Simulation summary

cubic AuCuGaMg (space group F$\bar{4}$3m)
functional: BLYP
volume: 17 Å³ per atom

tetragonal FSeY (space group P4/nmm)
functional: r2SCAN+D3(BJ)
hole mass (harmonic mean over directions): 0.453 m_e

hexagonal AsCeNi (space group P6$_{3}$/mmc)
functional: PBEsol
elastic constant C13: 67.34 GPa
elastic constant C33: 158.2 GPa
elastic constant C44: 59.25 GPa
largest spin moment on one atom: 0.586 μB
Poisson's ratio (Hill average): 0.298
longitudinal speed of sound in a polycrystal: 4.786 km/s

rhombohedral BiS$_{3}$Sc (space group R3c)
functional: rVV10
calculated smallest direct gap: 1.616 eV

rhombohedral Ni$_{3}$OSe$_{5}$ (space group R3)
functional: HSE06
remark: doubtful: it includes the strain energy of another functional's geometry
formation energy: -0.2 eV per atom

orthorhombic GeO$_{4}$Si (space group Cmmm)
functional: HISS
calculated smallest direct gap: 6.604 eV

rhombohedral AsBiSe$_{3}$ (space group R3m), at a pressure of 3 GPa
functional: LDA
remark: without LO-TO splitting
highest zone-center phonon: 224 cm⁻¹

monoclinic F$_{2}$H$_{4}$P$_{2}$Sn (space group C2/m), -3% equibiaxial strain in (001)
functional: rVV10
lowest optical phonon at the zone centre (negative if imaginary): 36.65 cm⁻¹

β-GaSe (space group P6$_{3}$/mmc), +1% equibiaxial strain in (10$\bar{1}$0)
functional: DD-RSH-CAM
calculated smallest direct gap: 2.338 eV
expt.: unstrained GaSe (P63/mmc): smallest direct gap = 1.97 eV (powder, diffuse reflectance)

hexagonal BCRb (space group P6$_{3}$/mmc)
functional: PET-OMAD-S (machine-learned potential)
lowest optical phonon at the zone centre (negative if imaginary): 78.27 cm⁻¹

tetragonal Fe$_{2}$GeMn$_{4}$Si (space group P$\bar{4}$m2)
functional: r2SCAN
remark: doubtful
calculated band gap: 0.0 eV

hexagonal PtScZn (space group P$\bar{6}$2m)
functional: PET-MAD-S 1.6 (machine-learned potential)
bulk modulus: 119 GPa

monoclinic SbScSe$_{3}$ (space group P2$_{1}$/m), -1% uniaxial strain parallel to [100]
functional: LDA
calculated smallest direct gap: 0.709 eV

Ge2SnS2Te (space group P3m1)
functional: HSE06
calculated smallest direct gap: 0.734 eV

GaAl5N5P (space group R3)
functional: PBEsol
remark: without LO-TO splitting
highest zone-center phonon: 699 cm⁻¹

orthorhombic HfNbSi$_{4}$W$_{2}$ (space group Pmm2)
functional: PBEsol
volume: 15 Å³ per atom